| formula | symmetry | functional | result | expt. |
|---|---|---|---|---|
| AlInSeTe | No. 160 | HSE06 | calculated VBM–CBM gap 0.97 eV | - |
| NbSe₃V₂ | No. 63 | r2SCAN+rVV10 | crystal density 6.44 g/cm³; cohesive energy (E_coh) 5.02 eV atom⁻¹ | - |
| Al2O(P2O7) | C2/c | r2SCAN | bulk elastic modulus 83 GPa | Al2O(P2O7) (berlinite, P3121): bulk modulus = 36 GPa (single crystal, isothermal, pressure derivative assumed 4, static compression) |
| ilmenite-type CuO₃V | No. 148 | derived from r2SCAN and from the RPA on formation and cohesion (on r2SCAN's orbitals) | absolute difference between the RPA and DFT formation energies 0.11 eV atom⁻¹ | - |
| Ni2IrO5 | Pc | r2SCAN+U | mean atomic volume 10.1 Å³/atom | - |
| CsNiO₂ | No. 227 | r2SCAN+U | enthalpy of formation -1.14 eV atom⁻¹ | - |
| F₃Y | No. 63 | r2SCAN+rVV10 | mean atomic volume 11.8 Å³/atom | F3Y (Pnma): volume = 11.96 Å³/atom (diffraction) |
| BaVSe4 | P1 | r2SCAN | mean atomic volume 26.2 Å³/atom | - |